DFT results

Crystal  Space group  experiment  Method  Mean atomic volume [Å^3/atom]
B2 AuMg  Pm$\bar{3}$m  volume 17.48 Å³/atom (diffraction)  GGA-PBE  18.2